Simulation summary

r2SCAN+D3(BJ) gives ZrTi2S3Se3 in P3m1 (remark: without LO-TO splitting) a top optical phonon of 357 cm⁻¹.
PET-OMat-S (machine-learned potential) predicts that Nb2WCN2 in Amm2 (remark: without LO-TO splitting) has a top optical phonon of 635 cm⁻¹.
PBEsol predicts that MgTaIr2 in I4/mmm (remark: without LO-TO splitting) has a top optical phonon of 342 cm⁻¹.
GFN1-xTB (tight binding) gives InGa3Al2P6 in P3m1 (remark: without LO-TO splitting) a top optical phonon of 392 cm⁻¹.
HSE06 predicts that CdSc3N in Pm-3m (remark: without LO-TO splitting) has a top optical phonon of 435 cm⁻¹.
r2SCAN+D3(BJ) gives SiSSe in Cmmm (at 2 GPa) (remark: without LO-TO splitting) a top optical phonon of 606 cm⁻¹.
HISS predicts that TaZnGaGe in I-4m2 (remark: without LO-TO splitting) has a top optical phonon of 235 cm⁻¹.
HSE12 gives Cu4Bi in I4/m (remark: without LO-TO splitting) a top optical phonon of 170 cm⁻¹.
PBEsol gives Hf2MgN in Cmcm (remark: without LO-TO splitting) a top optical phonon of 561 cm⁻¹.
PBEsol gives corundum-type In2O3 in R-3c (remark: without LO-TO splitting) a top optical phonon of 589 cm⁻¹. Experimentally, it has a highest zone-centre phonon of 590 cm⁻¹ (the highest Raman-active mode, of Eg symmetry, at room temperature, by Raman scattering, on a powder).
LDA predicts that CsPbCO3F in P-6m2 (+1.5% biaxial strain in the (0001) plane) (remark: without LO-TO splitting) has a top optical phonon of 1440 cm⁻¹. In the lab, unstrained CsPbCO3F (P-6m2) shows a highest zone-centre phonon of 1407 cm⁻¹ (vibrational spectroscopy).
PET-MAD-S 1.6+D3(BJ) (machine-learned potential) predicts that ordered Cd0.25Zn0.75Se0.5Te0.5 in Cm (+2.4% biaxial strain in the (001) plane) (remark: without LO-TO splitting) has a top optical phonon of 203 cm⁻¹.